Within DFT (PBEsol), a neutral Sc vacancy (4-fold site) in MgYSc4Se8 (R3m) (28-atom cell) is found to have an electronic density of states near the Fermi level (within about 0.4 eV) of 0.320 states/eV per atom. Pt substituting for Ti (PtTi) in CdI2-type TiTe<sub>2</sub> (sublattice concentration 1/9) was studied in rev-vdW-DF2, where its electronic density of states near the Fermi level (within about 0.4 eV) equals 0.547 states/eV per atom. the ScSe<sub>2</sub> (001) surface (C2/m, #12) (20.9 Å slab) was studied in DFT (r2SCAN), where its electron affinity equals 4.50 eV. the Lu<sub>2</sub>ZrO<sub>5</sub> (110) surface (Cmcm, #63) (7.6 Å slab) was studied in HISS+SOC, where its electron affinity equals 1.42 eV. Within DFT (LDA), NH<sub>4</sub>At (P-43m, #215) is found to have an electron effective mass m* of 1.46 mₑ. HoIn<sub>3</sub> (Pm-3m, #221) was studied in PBEsol+SOC, where its total magnetic moment per atom equals 0.85 μ_B/atom. the Ti<sub>2</sub>Se<sub>3</sub> (10-11) surface (R-3c, #167) (7.8 Å slab) was studied in r2SCAN+SOC, where its calculated minimum direct band gap equals 0.365 eV. NaAlSe<sub>2</sub> (I-42d, #122) was studied in PET-OMAD-S+D3(BJ) (machine-learned potential), where its atomic volume equals 24.2 A^3/atom. Measurements on NaAlSe2 (C2/c) find a volume of 24.88 Å³/atom (diffraction).